First-principles data

r2SCAN+rVV10 predicts that NaSbSe₂ [C2/c] has a volume of 26.4 Å³/atom.
r2SCAN+rVV10 predicts that SrLa₂Se₄ [I-42d] has a formation energy of -2.38 eV/atom.
r2SCAN+rVV10 predicts that Sr₂CaTl [I-4] has a computed band gap of 0.00 eV.
HSE06 gives KCrO₂ [R-3m] a computed band gap of 4.81 eV.
r2SCAN+U gives NaCr(SO₄)₂ [C2/m] a formation energy of -1.89 eV/atom.
r2SCAN gives LiCuRh₂Te₄ [P-3m1] a volume of 21.1 Å³/atom.
r2SCAN predicts that YZr3Co8In4 [Pm-3m] has a density of 8.39 g/cm³, an energy above competing phases of 58 meV/atom, a cohesive energy of 4.55 eV/atom and a states at Fermi level of 0.28 per eV per atom.
As measured, Rb2NaCrF6 (Fm-3m) has a volume of 14.91 Å³/atom (diffraction). PBE predicts that elpasolite Rb₂NaCrF₆ has a volume of 15.7 Å³/atom.
PBE predicts that Hf₂Pd₃ [P4/mmm] (compare: mixture) has a volume in PBE of 18.44 Å³ per atom and a formation energy in PBE of -0.658 eV per atom.
r2SCAN+rVV10 predicts that CsCuZn₂Se₃ [Ama2] has a density of 5.52 g/cm³ and a cohesive energy of 3.16 eV/atom.
When Ag5Pb2O6 (P-31m) is measured, the volume is 15.13 Å³/atom (diffraction). r2SCAN gives Ag₅Pb₂O₆ [P-1] a volume of 15.9 Å³/atom.
r2SCAN+U gives Sr₂Co₂O₅ [Pnma] a formation energy of -2.11 eV/atom.
r2SCAN gives BaMgAsH [P3m1] an electronic permittivity by r2SCAN of 7.18.
r2SCAN predicts that Ca₄Ir₇Ge₆ [Im-3m] has a density of 11.11 g/cm³, an energy above competing phases of 62 meV/atom, a cohesive energy of 5.45 eV/atom and a states at Fermi level of 0.43 per eV per atom.
r2SCAN gives ZrNbBe₄ [F-43m] a formation energy of -0.14 eV/atom.
r2SCAN predicts that Fe₂Co₃IrSi₂ [P-4m2] has a density of 9.52 g/cm³, an energy above competing phases of 52 meV/atom, a cohesive energy of 5.39 eV/atom and a states at Fermi level of 0.38 per eV per atom.